Computed values

compound, symmetry, system, theory, remark, result, experiment
Cd₂FePO₆, Cmc2₁, -, PBE+U, -, largest local spin magnetic moment μ_spin 4.230 μB, -
double perovskite Ba₂NiMoO₆, -, -, PBE+U, -, largest local spin magnetic moment μ_spin 1.800 μB, "ordered moment 2.04 μB (for Ni, neutron powder diffraction)"
Sr₂HfRuO₆, C2/m, -, PBE, doubtful, largest local spin magnetic moment μ_spin 1.401 μB, -
beta-Mn2V2O7, C2/m, +1% biaxial strain in the (100) plane, r²SCAN, -, largest local spin magnetic moment μ_spin 4.369 μB; E_strained − E_unstrained 1.207 meV per atom; half-trace of the in-plane stress tensor (compression negative) 1.656 GPa, "unstrained Mn2V2O7 (alpha, triclinic, P-1): ordered moment 5.19 μB (single crystal, for Mn, 4 K, single-crystal neutron diffraction refinement)"
GdGa₂AlO₆, Cm, -, PBE, -, largest local spin magnetic moment μ_spin 6.761 μB, -
K₂Ni₂Sn₂O₇, P-31m, -, r²SCAN, -, largest local spin magnetic moment μ_spin 1.690 μB, -
CoNiO₂, P2/m, -, r²SCAN, -, largest local spin magnetic moment μ_spin 2.587 μB, -
Zr6Co16Si7, Fm-3m, -, PBE, -, largest local spin magnetic moment μ_spin 0.000 μB, -
manganese(II) sulfide, P6₃/mmc, -0.8% strain applied along the [11-20] axis, HSE03, -, largest local spin magnetic moment μ_spin 4.275 μB, "unstrained MnS (α, Fm-3m): ordered moment 5 μB (for Mn, low temperature, neutron diffraction)"
LiMn₂AsO₆, Cmm2, -, r²SCAN, -, largest local spin magnetic moment μ_spin 2.850 μB, -
BaCoFeF₇, C2, -, r²SCAN, -, largest local spin magnetic moment μ_spin 4.250 μB, -
vanadium disulfide, -, sheet, RPBE, -, largest local spin magnetic moment μ_spin 0.879 μB, -